Calculated properties

formula	space group	system	method	remark	result	measured
As3In4Sb	Pm-3m	-	SCAN+rVV10	-	density of states within about 0.2 eV of the Fermi level 0.560 states/eV per atom	-
CoB	Cmcm	-	DFT (PBEsol)	-	density of states within about 0.2 eV of the Fermi level 0.352 states/eV per atom; mean Fermi velocity 3.214 10⁵ m/s; shear modulus (Hill average) 157.7 GPa; Young's modulus (Hill average) 407.0 GPa; Poisson's ratio (Hill average) 0.290; longitudinal speed of sound in a polycrystal 8.359 km/s	-
CdPb2Se3	P-3m1	lattice fixed to that of MgPb2Se3	r2SCAN+rVV10	-	theoretical band gap 0.54 eV	-
AsGaNa	C2/m	pressure: 3 GPa	hybrid DFT (HSE06)	-	theoretical smallest direct gap 1.196 eV	-
BeCu2Se4Sn	I-4	-	DFT-LDA	-	theoretical band gap 0.18 eV	-
F5GaK2	P4/mmm	-	SG4	without LO-TO splitting	top optical phonon 505 cm-1	-
SC16 gallium(III) arsenide	-	-	DFT (PBEsol)	-	lowest optical phonon at the zone centre (negative if imaginary) 60.70 cm⁻¹	-
CdSb2	I4122	ε_biax = +1.5% in the (110) plane, all other strains zero	hybrid DFT (HSE06)	-	theoretical band gap 0.28 eV	-
Ga5N4Sb	Imm2	lattice fixed to that of Ga5N4As	optB88-vdW	-	density of states within about 0.2 eV of the Fermi level 0.128 states/eV per atom	-
MnFe2Ge	Fm-3m	-	PBEsol+SOC	-	density of states within about 0.2 eV of the Fermi level 1.017 states/eV per atom; largest spin moment on one atom 2.527 μB; largest orbital moment on one atom, in size 0.019 μB	-
Cd2HgSSe2TeZn	Pm	-	DFT (PBEsol)	-	volume 27.1 Å³/atom	-
CoFeInTi	F-43m	-	vdW-DF2	-	energy of formation -0.09 eV/atom	-
CaCu2ScSi2	P-3m1	-	DFT (r2SCAN)	-	volume 17.6 Å³/atom	-
CuO	P42/mmc	+4.5% biaxial strain in the (100) plane	optB88-vdW	-	density of states within about 0.2 eV of the Fermi level 0.585 states/eV per atom; mean Fermi velocity 2.786 10⁵ m/s; energy relative to the unstrained cell 38.37 meV/atom; mean in-plane stress, positive in tension 11.92 GPa	-
WMoSi2C4	P3m1	+2% uniaxial strain along [0001], other dimensions held	SCAN	-	theoretical band gap 0.00 eV	-
Rb2SnCl6	P-3m1	-	DFT (r2SCAN)	-	lowest optical phonon at the zone centre (negative if imaginary) 37.40 cm⁻¹; mean electronic relative permittivity 2.760; long-wavelength refractive index (mean over directions) 1.661; birefringence (extraordinary less ordinary index) -0.050	Rb2SnCl6 (Fm-3m): refractive index = 1.665 (powder, at 589 nm, grain immersion in white light)
zincblende indium(III) nitride	-	+0.8% equibiaxial strain in (001)	DFT (r2SCAN)	-	volume 15.7 Å³/atom	unstrained InN (P63mc): volume = 15.39 Å³/atom (diffraction)
C40 vanadium disilicide	P6222	+2% equibiaxial strain in (11-20)	MS0	-	density of states within about 0.2 eV of the Fermi level 0.554 states/eV per atom; energy relative to the unstrained cell 14.88 meV/atom; mean in-plane stress, positive in tension 8.822 GPa	-
IrSb	P63/mmc	uniaxial [1-100] strain of +3.6%	DFT-LDA	-	volume 19.4 Å³/atom	-
SSeTe4Zr3	P3m1	-2% equibiaxial strain in (0001)	r2SCAN+rVV10	-	lattice constant a 3.820 Å; lattice constant c 19.89 Å; density 5.912 g/cm³; mean distance to the nearest neighbour 2.769 Å; shortest distance from S to its first shell of neighbours 2.560 Å; longest distance from S to its first shell of neighbours 2.560 Å	-
titanium monoselenide (TiSe)	P63/mmc	-	hybrid DFT (HSE06)	without LO-TO splitting	top optical phonon 279 cm-1	-
NaLi2As	R3m	-	hybrid DFT (HSE06)	-	theoretical smallest direct gap 0.951 eV	-
PtAu2	P-3m1	-	HISS+SOC	-	volume 16.4 Å³/atom	-
BiGaO3	Pmc21	-	DFT (PBEsol)	-	mean electron mass 0.43 m_e	-
MgLa3N	Pm-3m	-	hybrid DFT (HSE06)	-	longitudinal speed of sound in a polycrystal 4.424 km/s; transverse speed of sound in a polycrystal 2.585 km/s; elastic Debye temperature 281.6 K	-
Ir4Ga3Zn	P4/mmm	-	DFT (PBEsol)	-	lowest optical phonon at the zone centre (negative if imaginary) 53.21 cm⁻¹; resistivity from phonons at 300 K (in the basal plane) 4.582 μΩ cm; resistivity from phonons at 300 K (along c) 5.452 μΩ cm; electron-phonon coupling constant λ 0.135; electrons' mean free path at 300 K 36.63 nm	-
δ-WN	P-6m2	-1% biaxial strain in the (10-10) plane	SevenNet-0 (machine-learned potential)	-	energy relative to the unstrained cell 3.847 meV/atom; mean in-plane stress, positive in tension -5.936 GPa	-
GaO3Si	P-31m	-	DFT (PBEsol)	-	bulk modulus 149 GPa	-
Ir2NbO8V	Immm	-	SevenNet-0 (machine-learned potential)	without LO-TO splitting	top optical phonon 690 cm-1	-
zinc silicate-V	-	-	hybrid DFT (HSE06)	-	theoretical smallest direct gap 4.399 eV	Zn2SiO4 (willemite, R-3): band gap = 5.4 eV
Hf3S5Se	R3	-	PET-OMat-S+D3(BJ) (machine-learned potential)	-	energy of formation -1.65 eV/atom	-
PdSb2	Pnnm	-2.4% uniaxial strain along [010]	DFT (PBEsol)	-	lowest optical phonon at the zone centre (negative if imaginary) 68.77 cm⁻¹	-